{"formula": "K2MgZnF6", "sg": "Fm-3m", "xc": "WC", "highest zone-centre vibration of the computed cell [cm⁻¹]": 514.9, "energy of mixing from KZnF3 and KMgF3 in the Pm-3m structure [meV/atom]": 0.543}
{"formula": "GaAs (gallium(III) arsenide)", "xc": "WC", "volume [Å³ per atom]": 23.2, "experiment": "volume = 22.59 Å³/atom (diffraction)"}
{"formula": "NbMoCSi", "sg": "P3m1", "case": "in the unit cell of WMoCSi", "xc": "r2SCAN meta-GGA", "resistivity times mean free path, ρλ (in the basal plane) [10⁻¹⁶ Ω m²]": 12.22, "resistivity times mean free path, ρλ (along c) [10⁻¹⁶ Ω m²]": 10.42}
{"formula": "zinc-blende CdSe", "sg": "F-43m", "xc": "DFT-LDA", "theoretical band gap [eV]": 0.32, "experiment": "band gap = 1.67 eV (zincblende)"}
{"formula": "Ta4As3P", "sg": "C2", "xc": "DFT (PBEsol)", "density [g/cm³]": 12.20, "mean distance to the nearest neighbour [Å]": 2.560, "lattice constant a [Å]": 4.814, "lattice constant b [Å]": 11.51, "lattice constant c [Å]": 4.814, "β of the conventional cell [°]": 90.21}
{"formula": "GaAlN2", "sg": "R3m", "case": "under 1.5 GPa", "xc": "DFT (PBEsol)", "remark": "without LO-TO splitting", "highest zone-center phonon frequency [cm⁻¹]": 714}
{"formula": "ZrHfC2", "sg": "P4/mmm", "case": "on the lattice of ZrTaC2", "xc": "r2SCAN meta-GGA", "bulk modulus [GPa]": 305}
{"formula": "rutile SnO2", "sg": "P42/mnm", "case": "started as rutile", "xc": "HSE06 hybrid DFT", "theoretical band gap [eV]": 2.69, "experiment": "band gap = 3.6 eV (tetragonal)"}
{"formula": "C", "sg": "Fd-3m", "xc": "DFT-LDA", "theoretical smallest direct gap [eV]": 5.630, "experiment": "smallest direct gap = 7.4 eV (diamond, 300 K)"}
{"formula": "TiMoC", "sg": "I-4m2", "xc": "PET-OMAD-S (machine-learned potential)", "elastic constant C44 [GPa]": 75.10, "Poisson's ratio (Hill average)": 0.304, "longitudinal speed of sound in a polycrystal [km/s]": 6.492, "transverse speed of sound in a polycrystal [km/s]": 3.445, "elastic Debye temperature [K]": 493.0}
{"formula": "PdCuSnSb", "sg": "P3m1", "xc": "r2SCAN meta-GGA", "lowest optical phonon at the zone centre (negative if imaginary) [cm⁻¹]": 103.1}
{"formula": "MgHgSe2", "sg": "R3m", "xc": "HSE06@PBE", "theoretical band gap [eV]": 1.06}
{"formula": "Si2As2O", "sg": "Cmc2_1", "xc": "PBE0@PBE", "theoretical smallest direct gap [eV]": 2.520}
{"formula": "B2NP", "sg": "Cm", "case": "uniaxial [010] strain of -0.75%", "xc": "PBE+D3(BJ)", "volume [Å³ per atom]": 9.5}
{"formula": "rock-salt CsF", "sg": "Fm-3m", "case": "at 2 GPa", "xc": "PET-OMAD-S (machine-learned potential)", "bulk modulus [GPa]": 35, "experiment": "CsF (Fm-3m) at ambient pressure: bulk modulus = 25 GPa"}
{"formula": "RhAl (rhodium aluminide)", "sg": "R-3m", "xc": "DFT (PBEsol)", "theoretical band gap [eV]": 0.00}
{"formula": "AuCu3-type YSn3", "sg": "Pm-3m", "xc": "r2SCAN meta-GGA", "mean Fermi velocity [10⁵ m/s]": 7.611, "shear modulus (Hill average) [GPa]": 19.21, "Young's modulus (Hill average) [GPa]": 52.30, "elastic constant C11 [GPa]": 76.68, "elastic constant C12 [GPa]": 55.85, "elastic constant C44 [GPa]": 28.92}
{"formula": "zinc-blende ZnS", "sg": "F-43m", "xc": "HSE06@PBE", "theoretical band gap [eV]": 3.40, "experiment": "band gap = 3.6 eV (sphalerite)"}
{"formula": "ZnSe (zinc(II) selenide)", "case": "uniaxial [001] strain of -2%", "xc": "DFT (PBE)", "volume [Å³ per atom]": 23.7, "experiment": "unstrained ZnSe (F-43m): volume = 22.55 Å³/atom (diffraction)"}
{"formula": "BaLi5", "sg": "P6/mmm", "xc": "DFT (PBE)", "volume [Å³ per atom]": 28.2}
{"formula": "TlBiS2 (thallium bismuth sulfide)", "sg": "R-3m", "case": "under 2 GPa", "xc": "DFT (PBEsol)", "shear modulus (Hill average) [GPa]": 26.82, "Young's modulus (Hill average) [GPa]": 69.50, "elastic constant C11 [GPa]": 98.40, "elastic constant C12 [GPa]": 31.94, "elastic constant C13 [GPa]": 44.81, "elastic constant C33 [GPa]": 72.27}
{"formula": "CdZnTe2", "sg": "R3m", "xc": "GLLB-SC", "theoretical smallest direct gap [eV]": 1.429}
{"formula": "KO (potassium peroxide)", "sg": "P6_3/mmc", "xc": "PET-OMAD-S (machine-learned potential)", "shear modulus (Hill average) [GPa]": 14.07, "Young's modulus (Hill average) [GPa]": 37.13, "elastic constant C11 [GPa]": 67.34, "elastic constant C12 [GPa]": 49.09, "elastic constant C13 [GPa]": 16.60, "elastic constant C33 [GPa]": 38.47}
{"formula": "rutile iridium dioxide", "case": "-1.2% biaxial strain parallel to (001)", "xc": "DFT (PBEsol)", "density of states within about 0.2 eV of the Fermi level [states/eV per atom]": 0.453, "Drude plasma energy (mean over directions) [eV]": 4.002, "Drude plasma energy (in the basal plane) [eV]": 4.282, "Drude plasma energy (along c) [eV]": 3.374, "resistivity times mean free path, ρλ (mean over directions) [10⁻¹⁶ Ω m²]": 11.76, "resistivity times mean free path, ρλ (in the basal plane) [10⁻¹⁶ Ω m²]": 10.67}